Simulation summary

AuAlS₂ [R3̄m] was studied in rev-vdW-DF2, where its formation energy per atom equals -0.8 eV per atom.
Within HSE06, SrLaO₄ [Cm] is found to have a calculated band gap Eg of 0.0 eV.
Within HSE06, Tl₂In₃P₃S₃ [Pm] (remark: without LO-TO splitting) is found to have a highest Γ-point phonon frequency of 361 1/cm.
Within rev-vdW-DF2, Ni₂ZnGe [Fm3̄m] is found to have a formation energy per atom of -0.2 eV per atom.
Within r2SCAN, TiRuGe [P6₃/mmc] is found to have an isotropically averaged Drude plasma energy of 5.495 eV, an in-plane Drude plasma frequency of 4.803 eV, a Drude plasma energy ħω_p along the c axis of 6.666 eV, a direction-averaged ρλ of 8.868 10⁻¹⁶ Ω m², a bulk resistivity × MFP, basal plane of 11.99 10⁻¹⁶ Ω m² and a ρλ product along [001] of 5.832 10⁻¹⁶ Ω m².
InAu₂Sb [R3̄m] (+2.4% strain applied along the [11̄00] axis) was studied in PET-OMat-S (machine-learned potential) (remark: without LO-TO splitting), where its highest Γ-point phonon frequency equals 103 1/cm.
Within HSE06, Na₈SeS₃ [Pm3̄m] (remark: doubtful: it includes the strain energy of another functional's geometry) is found to have an E_mix (ref. Na₂S and Na₂Se, both Fm3̄m) of 3.606 meV per atom.
Within vdW-DF3-opt2, KNbO₃ (potassium metaniobate) [Amm2] (+1.12% shear, axes [001] and [100]) is found to have a calculated band gap Eg of 2.0 eV.
YSc2InN4 [P4/mmm] (+2% biaxial strain in the (001) plane, other dimensions held) was studied in r2SCAN, where its strain-induced change in total energy equals 12.89 meV per atom and its avg. in-plane stress (+ = tension) equals 8.056 GPa.
Within HSE06, SrMgAl₃ [I4̄m2] is found to have a lowest ω_opt(Γ) (< 0 if imaginary) of 119.7 1/cm.
Mg₂ZnN₂ [C2/m] was studied in HSE06, where its calculated band gap Eg equals 1.7 eV.
Sc₂InN₃ [Cmcm] was studied in r2SCAN, where its atomic volume equals 12 Å³ per atom.
Within r2SCAN, RbRhSe₂ [R3̄m] (remark: without LO-TO splitting) is found to have a highest Γ-point phonon frequency of 230 1/cm.
Within r2SCAN, In₂Al₂NP₃ [Pmm2] (+1.5% strain applied along the [010] axis) (remark: without LO-TO splitting) is found to have a highest Γ-point phonon frequency of 639 1/cm.
Within HSE06, MgCdSSe [Pmm2] (remark: doubtful: it includes the strain energy of another functional's geometry) is found to have a formation energy per atom of -1.1 eV per atom.
Within PBEsol, MoZr₃Nb₂N₆ [P6̄m2] is found to have an electronic DOS in a window of about ±0.4 eV centered on the Fermi energy of 0.437 states/eV per atom, a Voigt–Reuss–Hill shear modulus of 159.9 GPa, an E_VRH of 407.6 GPa, a second-order elastic constant C11 of 526.5 GPa, a second-order elastic constant C12 of 189.2 GPa and a second-order elastic constant C13 of 177.4 GPa.
Within SevenNet-l3i5 (machine-learned potential), CaRuPb2O6 [R-3] is found to have a formation energy per atom of -1.4 eV per atom.
Within PBEsol, AgMgRhH6 [F-43m] is found to have a B0 of 79 GPa.
Within PBEsol, Hf2Mn3Fe [R-3m] is found to have a second-order elastic constant C13 of 152.7 GPa, a second-order elastic constant C33 of 345.5 GPa, a second-order elastic constant C44 of 85.22 GPa, a maximum atom-resolved spin moment of 1.505 Bohr magnetons, a Poisson's ratio (Voigt–Reuss–Hill average) of 0.338 and a longitudinal wave velocity of the polycrystalline aggregate of 5.117 km s⁻¹.
Within MACE-MPA-0 (machine-learned potential), RhAuSn₂ [P3̄m1] is found to have a second-order elastic constant C44 of 36.18 GPa, a Poisson's ratio (Voigt–Reuss–Hill average) of 0.370, a longitudinal wave velocity of the polycrystalline aggregate of 3.631 km s⁻¹, a speed of sound (shear waves, polycrystal) of 1.647 km s⁻¹ and a Debye characteristic temperature from elastic data of 199.6 K.
MgY₂SiO₆ [R3̄] was studied in r2SCAN, where its electron effective mass equals 1.26 mₑ.
Li2In2STe3 [C2] was studied in EV93, where its direction-averaged hole mass mh (harmonic mean) equals 0.473 mₑ.
As measured, unstrained Ba3Nb2O8 (R-3m) has a volume of 17.29 Å³/atom (diffraction). palmierite-type Ba3Nb2O8 [R-3m] (-2% biaxial strain in the (10-10) plane) was studied in SevenNet-0 (machine-learned potential), where its atomic volume equals 18 Å³ per atom.
WF₃ (tungsten(III) fluoride) [C2/m] was studied in r²SCAN+rVV10, where its lowest ω_opt(Γ) (< 0 if imaginary) equals 186.3 1/cm.